DFT results

| formula | space group | system | functional | calculated band gap E$_g$ [eV] | experiment |
|---|---|---|---|---|---|
| rutile SnO2 | P42/mnm | (001) surface, 4.9 Å film | DFT (PBE) | 0.42 | bulk SnO2 (P42/mnm): band gap 3.5 eV (approximate) |
| Sn$_6$Ge$_2$SSe$_5$Te$_2$ | Pm | - | HSE06@PBE | 0.85 | - |
| HfZrSn$_2$S$_8$ | Pm | - | r2SCAN+D3(BJ)-ATM | 1.35 | - |
| LiCuZr$_4$Sb$_6$ | I-42m | - | SCAN | 0.00 | - |
| ZnS | - | (10-10)-oriented film, approximately 10 Å thick, with Te on the outermost S sites | DFT-LDA | 0.69 | - |
| wurtzite MgO | P6$_3$mc | (10-10) slab, 11.4 Å thick | HSE06@PBE | 4.51 | bulk MgO (phase not stated): band gap 7.8 eV (bulk value, approximate) |
| SnGeSb$_2$Te$_5$ | Cm | - | HSEsol | 0.00 | - |
| Hf2ZrTiO8 | P-42m | - | DFT (PBEsol) | 3.34 | - |
| Ta | Im-3m | (110) slab, 7.0 Å thick | DFT (PBEsol) | 0.00 | bulk Ta (Im-3m): band gap 0 eV (a metal, no gap) |
| η2-AlCu | C2/m | (100) surface, 3.9 Å film | DFT (PBEsol) | 0.00 | bulk AlCu (C2/m): band gap 0 eV (metallic, no gap) |
| Mo4S5Se3 | Pm | - | DFT-LDA | 0.56 | - |
| wurtzite HgS | - | (10-10) slab, 14.7 Å thick | HSE06 hybrid DFT | 1.03 | bulk HgS (phase not stated): band gap 2.0 eV (pigment vermilion) |
| α-quartz SiO$_2$ | P3$_1$21 | (0001) slab, 5.5 Å thick | DFT (PBE) | 3.40 | bulk SiO2 (quartz, P3121): band gap 9.0 eV (approximate) |
| KCaCO$_3$F | P-6m2 | - | DFT (PBEsol) | 4.39 | - |
| Sr$_2$TiSnO$_6$ | Fm-3m | - | GW (G0W0@PBE) | 5.14 | - |
| HfZrNb$_2$O$_8$ | Pm | - | WC | 0.00 | - |